Compound; Symmetry; Method; Formation energy [eV per atom]; measured
Ti2Cu; I4/mmm; r2SCAN meta-GGA; -0.12; formation enthalpy -24.6 kJ/mol (calorimetry)
Ag2CdSiTe4; I-42m; r2SCAN meta-GGA; -0.22; -
NaSbI4; P2/c; r²SCAN+rVV10; -0.73; -
Ta3O8; Pmma; r²SCANh; -2.85; -